Q: What does HSE06@PBE give for monoclinic CsRbH4P2O8 [Pm]?
A: The calculated electronic band gap is 6.77 eV.

Q: What does DFT (r2SCAN) give for a thin film exposing the (001) face of NiCu (slab thickness ca. 8 Å, Miller indices {311} referred to the underlying cubic lattice)?
A: The calculated electronic band gap is 0.00 eV.

Task: estimate the DFT-PBE result for a sheet of HfSeTe [P-3m1] (1 layer).
Answer: calculated electronic band gap 0.00 eV

Task: estimate the r2SCAN+SOC result for the (100) surface of Nb4CN2 [I-4m2] (4.4 Å film).
Answer: calculated electronic band gap 0.00 eV

Task: estimate the DFT (r2SCAN) result for a (010)-oriented orthorhombic TaWO4 surface [Cmmm] (thickness t = 7.0 Å).
Answer: calculated electronic band gap 0.00 eV

Q: What does DFT (LDA) give for rhombohedral GeLuScTiO6 [R3]?
A: The calculated electronic band gap is 1.79 eV.

When bulk NbSi2 (phase not stated) is measured, the band gap is 0 eV (metallic, no gap).
Task: estimate the DFT-PBEsol result for the (100) surface of C11b NbSi2 [I4/mmm] (4.9 Å film).
Answer: calculated electronic band gap 0.00 eV

In the lab, bulk LaH2 (Fm-3m) shows a band gap of 0 eV (a metal, no gap).
Q: What does RPBE give for a (311)-oriented fluorite-type lanthanum dihydride surface (thickness t = 10.1 Å)?
A: The calculated electronic band gap is 0.00 eV.

Task: estimate the hybrid DFT (HSE06) result for tetragonal Mg4TeSSe2 [I-42m].
Answer: calculated electronic band gap 3.39 eV

Q: What does WC give for cubic Al3Ag [Pm-3m]?
A: The calculated electronic band gap is 0.00 eV.

Task: estimate the revPBE+D3(BJ) result for tetragonal Ca2Cd6SiGe [P4mm].
Answer: calculated electronic band gap 0.00 eV

As measured, ZnS (sphalerite, F-43m) has a band gap of 3.7 eV (0 K).
Q: What does DFT-PBEsol give for 9R-zinc sulfide?
A: The calculated electronic band gap is 2.13 eV.

Task: estimate the hybrid DFT (HSE06) result for rhombohedral lithium nitrate [R-3c].
Answer: calculated electronic band gap 5.04 eV

Experimentally, bulk Sb2SeTe2 (R-3m) has a band gap of 0.34 eV (296 K, optical transmission).
Q: What does HSE03 give for a sheet of tetradymite-type Sb2SeTe2 [R-3m] (1 layer)?
A: The calculated electronic band gap is 0.89 eV.

Task: estimate the DFT (LDA) result for a thin film exposing the (001) face of NaHg (~8 Å thick, outermost Hg replaced by Au).
Answer: calculated electronic band gap 0.00 eV

In experiments on bulk TiB (Pnma), the band gap is 0 eV (a metal, no gap).
Task: estimate the DFT (r2SCAN) result for a (001)-oriented orthorhombic titanium monoboride surface [Pnma] (thickness t = 4.5 Å).
Answer: calculated electronic band gap 0.00 eV

In experiments on LaIrGe3 (I4mm), the band gap is 0 eV (a metal, no gap).
Q: What does DFT-PBEsol give for tetragonal LaIrGe3 [I4mm]?
A: The calculated electronic band gap is 0.00 eV.

When bulk Cs2SnCl6 (vacancy-ordered double perovskite, Fm-3m) is measured, the band gap is 3.9 eV.
Q: What does HSE06@PBE give for a (110)-oriented vacancy-ordered double perovskite cesium hexachlorostannate surface (thickness t = 3.7 Å)?
A: The calculated electronic band gap is 4.54 eV.

Measurements on bulk NaCl (NaCl type, Fm-3m) find a band gap of 8.5 eV.
Q: What does DFT-PBE give for a (110)-oriented sodium chloride surface (thickness t = 11.9 Å)?
A: The calculated electronic band gap is 4.32 eV.

Q: What does HSE06@PBE give for a (11-20)-oriented rhombohedral Li2NbBiO6 surface [R-3] (thickness t = 7.8 Å)?
A: The calculated electronic band gap is 2.55 eV.

In the lab, bulk PbS (Fm-3m) shows a band gap of 0.41 eV (direct).
Q: What does hybrid DFT (HSE06) give for the (001) face of galena (lead sulfide) [Fm-3m] (thickness t = 8.9 Å)?
A: The calculated electronic band gap is 1.44 eV.

Q: What does DFT-PBEsol give for a (11-20)-oriented trigonal In3P2Sb surface [P3m1] (thickness t = 4.3 Å)?
A: The calculated electronic band gap is 1.54 eV.

In experiments on GaP (F-43m), the band gap is 2.3 eV (zinc-blende, indirect).
Task: estimate the DFT-PBEsol result for gallium phosphide.
Answer: calculated electronic band gap 1.47 eV

Q: What does PW91 give for a (11-20)-oriented trigonal NiCo2Ge2 surface [P3m1] (thickness t = 7.7 Å)?
A: The calculated electronic band gap is 0.00 eV.

Q: What does RPBE give for the (010) surface of PtAu3 [C2/m] (4.3 Å film)?
A: The calculated electronic band gap is 0.00 eV.

Task: estimate the DFT-PBEsol result for a (11-20)-oriented trigonal CdHgTe2 surface [P3m1] (thickness t = 4.6 Å).
Answer: calculated electronic band gap 1.95 eV

Task: estimate the DFT (LDA) result for the (11-20) surface of Cd2Zn3S3Se2 [R3m] (5.9 Å film).
Answer: calculated electronic band gap 2.05 eV

Task: estimate the DFT-PBE result for a (11-20)-oriented trigonal strontium cerate surface [P3m1] (thickness t = 3.9 Å).
Answer: calculated electronic band gap 1.96 eV

In the lab, bulk Au (Fm-3m) shows a band gap of 0 eV (a metal, no gap).
Task: estimate the PW91 result for the (111) surface of Au [Fm-3m] (7.1 Å film).
Answer: calculated electronic band gap 0.00 eV

Q: What does DFT-PBE give for a (001) film of TiCu (about 12 Å thick)?
A: The calculated electronic band gap is 0.00 eV.

Task: estimate the HSE06@PBE result for trigonal InGaAl2O6 [P-3m1].
Answer: calculated electronic band gap 4.38 eV

Task: estimate the DFT-PBE result for a (11-20)-oriented rhombohedral InGaAsBi surface [R3m] (thickness t = 6.7 Å).
Answer: calculated electronic band gap 0.23 eV